Simulation summary

Calculations on rock-salt GeS (space group #225) with PBEsol yield a V/N of 19.0 A^3/atom. When GeS (Pnma) is measured, the volume is 20.48 Å³/atom (diffraction).

Calculations on SnSSe (space group #9) (uniaxial strain ε = +1.6% along [010]) with PBEsol yield a V/N of 29.2 A^3/atom.

Calculations on ordered Mg$_{0.75}$Zn$_{0.25}$O (space group #65) with MACE-MPA-0 (machine-learned potential) yield a V/N of 9.8 A^3/atom.

With PET-OMAD-S (machine-learned potential), we obtain for half-Heusler TiPtGe (space group F-43m) (+0.8% uniaxial strain along [001]) a V/N of 17.3 A^3/atom.

With rigid-ion Morse (force field), we obtain for Zn$_{5}$MgO$_{6}$ (space group #8) a V/N of 11.7 A^3/atom.

With PBEsol, we obtain for ZrTi5 (space group P-6m2) (+3% uniaxial strain along [11-20]) a V/N of 17.8 A^3/atom.

Calculations on AlNbHfC (space group #186) with r2SCAN yield a V/N of 15.4 A^3/atom.

Calculations on NiCoSi$_{2}$ (space group #31) (-2% equibiaxial strain in (100)) with PBE yield a V/N of 11.9 A^3/atom.

Calculations on ordered SrHf$_{0.5}$Ti$_{0.5}$O$_{3}$ (space group #123) (at a pressure of 10 GPa) with PBE yield a V/N of 12.6 A^3/atom.

Calculations on MoHfN$_{2}$ (space group #187) with PBE yield a V/N of 10.9 A^3/atom.

Calculations on SnGe2SeTe2 (space group Cm) with PBE yield a V/N of 28.2 A^3/atom.

Calculations on SrBa$_{2}$Si$_{6}$N$_{2}$O$_{12}$ (space group #143) with r2SCAN yield a V/N of 13.4 A^3/atom.

With MACE-MPA-0 (machine-learned potential), we obtain for Ru$_{5}$Pt (space group #164) a V/N of 14.3 A^3/atom.

Calculations on TiNiSb (space group #216) with PET-OMat-S (machine-learned potential) yield a V/N of 17.5 A^3/atom. Experimentally, it has a volume of 16.87 Å³/atom (diffraction).

With PBEsol, we obtain for Cr$_{5}$B$_{2}$Si (space group #140) a V/N of 9.8 A^3/atom.

Calculations on Ta2Te (space group P-3m1) with PET-OMat-S (machine-learned potential) yield a V/N of 20.4 A^3/atom.